Simulation summary

## hexagonal ZnTe (P6<sub>3</sub>mc, hexagonal)
HSE06 results
atomic volume: 29.0 Å3/atom
experiment: ZnTe (F-43m): volume = 28.22 Å³/atom (diffraction)